Calculated properties

trigonal Al₃AsSb₂ (P3m1, No. 156) (at 0.5 GPa) was studied in PET-OMAD-S (machine-learned potential), where its atomic volume equals 26.7 Å³ per atom.
monoclinic Na₂Al₂S₃Se (C2, No. 5) was studied in MACE-MPA-0+D3(BJ) (machine-learned potential), where its atomic volume equals 22.5 Å³ per atom.
tetragonal Cu₂ZnPbS₄ (I-42m, No. 121) was studied in r²SCAN, where its atomic volume equals 20.6 Å³ per atom.
chalcopyrite CdSnAs₂ (+1.6% equibiaxial strain in (110)) was studied in MACE-MPA-0+D3(BJ) (machine-learned potential), where its atomic volume equals 28.7 Å³ per atom.
Within SevenNet-0 (machine-learned potential), tetragonal BaZnGa₂Si (I-4m2, No. 119) is found to have an atomic volume of 22.4 Å³ per atom.
Within HSE, tetragonal RbMg₄P₂As (P4/mmm, No. 123) (under uniaxial strain of +1.2% in the [100] direction) is found to have an atomic volume of 25.4 Å³ per atom.
rhombohedral SrCu₃ (R-3m, No. 166) was studied in GGA-PBEsol, where its atomic volume equals 19.3 Å³ per atom.
trigonal RbGeSbI₆ (P312, No. 149) was studied in vdW-DF2 (remark: doubtful: it relaxed to a cell whose proportions differ from the given one's by over 8%), where its atomic volume equals 46.4 Å³ per atom.
Within GGA-PBEsol, tetragonal Au₃Cd₂ (I4/mmm, No. 139) (remark: doubtful: it relaxed to a cell whose proportions differ from the given one's by over 8%) is found to have an atomic volume of 17.9 Å³ per atom.
As measured, Ni3Sn4 (C2/m) at ambient pressure has a volume of 17.86 Å³/atom (diffraction). Ni3Sn4 (C2/m) (at 10 GPa) was studied in r²SCAN, where its atomic volume equals 16.5 Å³ per atom.
monoclinic Ga₂FeAsS₃ (Cm, No. 8) was studied in r²SCAN (remark: not the ground state), where its atomic volume equals 22.7 Å³ per atom.
Within r²SCAN, tetragonal Nb₃W₂V (P4/mmm, No. 123) is found to have an atomic volume of 16.5 Å³ per atom.
Within r2SCAN+D3(BJ), tetragonal ordered BaI₁.₅Br₀.₅ (P-4m2, No. 115) is found to have an atomic volume of 44.8 Å³ per atom.
Within r²SCAN, monoclinic MgZn₅S₂Te₄ (Cm, No. 8) is found to have an atomic volume of 25.9 Å³ per atom.
rhombohedral CdZn₄SeTe₄ (R3m, No. 160) (-1.2% equibiaxial strain in (10-10)) was studied in Stillinger-Weber (force field), where its atomic volume equals 27.8 Å³ per atom.
orthorhombic VCu₂ (Cmcm, No. 63) was studied in HSEsol, where its atomic volume equals 11.9 Å³ per atom.
Within r²SCAN, Al7PAs6 (R3m) is found to have an atomic volume of 22.5 Å³ per atom.
Within r2SCAN+D4, tetragonal LaO₂ (I4/mmm, No. 139) is found to have an atomic volume of 13.5 Å³ per atom.
Within SevenNet-0 (machine-learned potential), triclinic Ca₂Al₇GaO₁₄ (P1, No. 1) is found to have an atomic volume of 12.9 Å³ per atom.
When unstrained ZnS (8-layer polytype, P63mc) is measured, the volume is 19.71 Å³/atom (diffraction). trigonal ZnS (P3m1, No. 156) (-1% equibiaxial strain in (10-10)) was studied in PET-OMAD-S+D3(BJ) (machine-learned potential), where its atomic volume equals 18.5 Å³ per atom.
tetragonal Cu₂InAlSe₄ (I-4, No. 82) was studied in GGA-PBEsol, where its atomic volume equals 22.6 Å³ per atom.
Within SevenNet-0 (machine-learned potential), trigonal LiYS₂ (P-3m1, No. 164) is found to have an atomic volume of 21.0 Å³ per atom.
Within optB86b-vdW, γ′-Ni3Al (Pm-3m) is found to have an atomic volume of 11.1 Å³ per atom.
As measured, MnAlGe (P4/nmm) at ambient pressure has a volume of 15.15 Å³/atom (diffraction). Within PET-OMat-S (machine-learned potential), Cu2Sb-type MnAlGe (at 20 GPa) is found to have an atomic volume of 13.1 Å³ per atom.